DFT results

rock-salt calcium selenide, temperature: 300; Boltzmann equation in the hybrid HSE06; mean phonon thermal conductivity at 300 K from Boltzmann transport with the HSE06 hybrid functional: 15.00 W/mK; HSE06 Boltzmann-transport lattice thermal conductivity κ_l along the poorest-conducting direction at 300 K: 15.00 W/mK; max-to-min anisotropy ratio of the phonon thermal conductivity at 300 K from HSE06 BTE calculations: 1.00; mean relative phonon linewidth at 300 K (BTE, HSE06): 0.92 %; fractional contribution of the wave-like channel to κ_ph at T = 300 K (BTE, HSE06 force constants): 0.42 %
CaScHf₄Pt₄Cu₂Sn₅Sb (#156), temperature: 300; Boltzmann equation in the hybrid HSE06 (remark: k-mesh untested); mean phonon thermal conductivity at 300 K from Boltzmann transport with the HSE06 hybrid functional: 6.45 W/mK; phonon thermal conductivity κ_ph at 300 K in the direction of poorest heat conduction, calculated with HSE06: 2.79 W/mK; HSE06 anisotropy ratio (max/min) of the lattice thermal conductivity at 300 K: 3
cubic zinc sulfide, temperature: 300; Boltzmann equation in the hybrid HSE06; mean phonon thermal conductivity at 300 K from Boltzmann transport with the HSE06 hybrid functional: 35.37 W/mK; HSE06 Boltzmann-transport lattice thermal conductivity κ_l along the poorest-conducting direction at 300 K: 35.37 W/mK; max-to-min anisotropy ratio of the phonon thermal conductivity at 300 K from HSE06 BTE calculations: 1.00; mean relative phonon linewidth at 300 K (BTE, HSE06): 1.93 %; fractional contribution of the wave-like channel to κ_ph at T = 300 K (BTE, HSE06 force constants): 1.00 %; vs lab value: thermal conductivity 27 W/(m K) (m-ZnS grade)
LuCu₆Ta₇O₂₂ (#5), temperature: 300; Boltzmann equation in the hybrid HSE06; mean phonon thermal conductivity at 300 K from Boltzmann transport with the HSE06 hybrid functional: 2.74 W/mK; HSE06 Boltzmann-transport lattice thermal conductivity κ_l along the poorest-conducting direction at 300 K: 2.37 W/mK; max-to-min anisotropy ratio of the phonon thermal conductivity at 300 K from HSE06 BTE calculations: 1.29; mean relative phonon linewidth at 300 K (BTE, HSE06): 2.32 %; fractional contribution of the wave-like channel to κ_ph at T = 300 K (BTE, HSE06 force constants): 26.65 %
Ag₂CuSbS₄ (#121), temperature: 300; Boltzmann equation in the hybrid HSE06; mean phonon thermal conductivity at 300 K from Boltzmann transport with the HSE06 hybrid functional: 1.07 W/mK; HSE06 Boltzmann-transport lattice thermal conductivity κ_l along the poorest-conducting direction at 300 K: 0.96 W/mK; max-to-min anisotropy ratio of the phonon thermal conductivity at 300 K from HSE06 BTE calculations: 1.16; mean relative phonon linewidth at 300 K (BTE, HSE06): 5.30 %; fractional contribution of the wave-like channel to κ_ph at T = 300 K (BTE, HSE06 force constants): 13.00 %
spinel zinc gallate (#227), temperature: 300; Boltzmann equation in the hybrid HSE06; mean phonon thermal conductivity at 300 K from Boltzmann transport with the HSE06 hybrid functional: 23.33 W/mK; phonon thermal conductivity κ_ph at 300 K in the direction of poorest heat conduction, calculated with HSE06: 23.3 W/mK; max-to-min anisotropy ratio of the phonon thermal conductivity at 300 K from HSE06 BTE calculations: 1.00; mean relative phonon linewidth at 300 K (BTE, HSE06): 1.59 %; fractional contribution of the wave-like channel to κ_ph at T = 300 K (BTE, HSE06 force constants): 3.15 %; vs lab value: thermal conductivity 22.9 W/(m K) (single crystal, 295 K, 2-omega method)
PtSe (#131), temperature: 300; Boltzmann equation in the hybrid HSE06; mean phonon thermal conductivity at 300 K from Boltzmann transport with the HSE06 hybrid functional: 48.26 W/mK; HSE06 Boltzmann-transport lattice thermal conductivity κ_l along the poorest-conducting direction at 300 K: 43.71 W/mK; max-to-min anisotropy ratio of the phonon thermal conductivity at 300 K from HSE06 BTE calculations: 1.16; mean relative phonon linewidth at 300 K (BTE, HSE06): 0.28 %; fractional contribution of the wave-like channel to κ_ph at T = 300 K (BTE, HSE06 force constants): 0.09 %
kyanite-type Al₂GeO₅, temperature: 300; Boltzmann equation in the hybrid HSE06; mean phonon thermal conductivity at 300 K from Boltzmann transport with the HSE06 hybrid functional: 20.67 W/mK; HSE06 Boltzmann-transport lattice thermal conductivity κ_l along the poorest-conducting direction at 300 K: 18.31 W/mK; max-to-min anisotropy ratio of the phonon thermal conductivity at 300 K from HSE06 BTE calculations: 1.27; mean relative phonon linewidth at 300 K (BTE, HSE06): 0.84 %; fractional contribution of the wave-like channel to κ_ph at T = 300 K (BTE, HSE06 force constants): 3.15 %
GeVO₄ (#109), temperature: 300; Boltzmann equation in the hybrid HSE06 (remark: without scattering by spins); mean phonon thermal conductivity at 300 K from Boltzmann transport with the HSE06 hybrid functional: 15.60 W/mK; HSE06 Boltzmann-transport lattice thermal conductivity κ_l along the poorest-conducting direction at 300 K: 14.25 W/mK; max-to-min anisotropy ratio of the phonon thermal conductivity at 300 K from HSE06 BTE calculations: 1.28
chalcopyrite BeCN₂ (#122), temperature: 300, grain: 20; Boltzmann equation in the hybrid HSE06; mean phonon thermal conductivity at 300 K from Boltzmann transport with the HSE06 hybrid functional: 507.12 W/mK; HSE06 Boltzmann-transport lattice thermal conductivity κ_l along the poorest-conducting direction at 300 K: 497.87 W/mK; max-to-min anisotropy ratio of the phonon thermal conductivity at 300 K from HSE06 BTE calculations: 1.06; mean relative phonon linewidth at 300 K (BTE, HSE06): 0.07 %; fractional contribution of the wave-like channel to κ_ph at T = 300 K (BTE, HSE06 force constants): 0.18 %; average lattice thermal conductivity at 300 K for a grain size of 20 nm (HSE06): 45.1 W/mK
RbGaSi₇P₂ (#11), temperature: 300; Boltzmann equation in the hybrid HSE06; mean phonon thermal conductivity at 300 K from Boltzmann transport with the HSE06 hybrid functional: 9.18 W/mK; HSE06 Boltzmann-transport lattice thermal conductivity κ_l along the poorest-conducting direction at 300 K: 2.11 W/mK; max-to-min anisotropy ratio of the phonon thermal conductivity at 300 K from HSE06 BTE calculations: 7.01; mean relative phonon linewidth at 300 K (BTE, HSE06): 0.61 %; fractional contribution of the wave-like channel to κ_ph at T = 300 K (BTE, HSE06 force constants): 2.12 %
zinc-blende indium arsenide, temperature: 300; Boltzmann equation in the hybrid HSE06; mean phonon thermal conductivity at 300 K from Boltzmann transport with the HSE06 hybrid functional: 27.98 W/mK; HSE06 Boltzmann-transport lattice thermal conductivity κ_l along the poorest-conducting direction at 300 K: 27.98 W/mK; max-to-min anisotropy ratio of the phonon thermal conductivity at 300 K from HSE06 BTE calculations: 1.00; mean relative phonon linewidth at 300 K (BTE, HSE06): 1.00 %; fractional contribution of the wave-like channel to κ_ph at T = 300 K (BTE, HSE06 force constants): 1.00 %; vs lab value: thermal conductivity 30 W/(m K) (300 K)